* trigonal Pb2CoZnO2Se2 (space group P3m1): DFT-HSE06 (remark: not the ground state) magnetic moment 0.38 μB/atom
* tetragonal CuFeSb (space group P4/nmm): r2SCAN+rVV10 magnetic moment 0.86 μB/atom; vs lab value: saturation moment per atom 0.5667 μB (polycrystal, 2 K, SQUID magnetometry)
* rhombohedral Co2NiAl2 (space group R3m): DFT-PBEsol magnetic moment 0.37 μB/atom
* CaIrMnSi2 (space group I-4m2): DFT-r2SCAN magnetic moment 0.54 μB/atom
* rhombohedral Cu2NiO2 (space group R-3m): rev-vdW-DF2 magnetic moment 0.20 μB/atom
* monoclinic Zr3Ir6Fe2Co (space group C2/m): DFT-r2SCAN (remark: doubtful: it relaxed to a cell whose proportions differ from the given one's by over 8%) magnetic moment 0.80 μB/atom
* tetragonal Ir10CoNi (space group I4/mmm): AM05 magnetic moment 0.17 μB/atom
* tetragonal MgNiO2 (space group I41/amd), +2% biaxial strain in the (001) plane, other dimensions held: OFR2 (remark: not the ground state) magnetic moment 0.50 μB/atom
* tetragonal LuMn2Si2 (space group I4/mmm): WC magnetic moment 0.67 μB/atom
* Fe7NiN2 (space group I4/mmm): DFT-HSE06 magnetic moment 2.05 μB/atom
* defect chalcopyrite MnGa2S4: r2SCAN+rVV10 magnetic moment 0.71 μB/atom
* Co5Pt (space group Cmmm): DFT-r2SCAN magnetic moment 1.66 μB/atom